Crystal, Symmetry, System, Method, Remark, Result, measured
trigonal Cs3F2Cl(10-10) surface, #164, 3.8 Å thin film, r2SCAN, -, CBM depth below vacuum 0.5 eV, -
hexagonal Sr2PdGa3, #187, "neutral H_i defect, calculated in a cell of 24 atoms", PBEsol, -, DOS within ~0.4 eV of E_F 0.529 states/eV per atom, -
tetragonal Hf2VC3(1 1 0) surface, #139, 4.5 Å thin film, HSE12s+SOC, -, DOS within ~0.2 eV of E_F 0.253 states/eV per atom, -
orthorhombic CaNbO3, -, -, MACE-MPA-0 (machine-learned potential), -, enthalpy of formation -2.9 eV per atom, -
hexagonal YNi2Ge(10-10) surface, #194, 3.5 Å thin film, HSE06, -, calculated band gap 0.0 eV, -
tetragonal Co5Si(1 1 0) surface, #123, 9.1 Å thin film, HSE06, "doubtful: the cells may be in different spin or electronic states, so their differences needn't come from the stated change", work function Φ 4.4 eV, -
orthorhombic IrPt2Al3, #69, "Ge_Al defect (next to 4 Al, 2 Ir and 6 Pt), on 1 of 12 sublattice sites", r²SCAN+SOC, -, DOS within ~0.4 eV of E_F 0.231 states/eV per atom, -
orthorhombic perovskite SrHfO3, #62, "Ti_Sr defect, on 1 of 8 sublattice sites", HSE06, -, calculated widest band gap in the vicinity of the Fermi level 2.952 eV; calculated occupied-unoccupied gap 2.459 eV; net magnetic moment of the simulation cell (spin only) 2 Bohr magnetons; highest spin magnetic moment among all atomic sites 1.530 Bohr magnetons, "SrHfO3 (Pnma): band gap = 6.1 eV (film, spectroscopic ellipsometry)"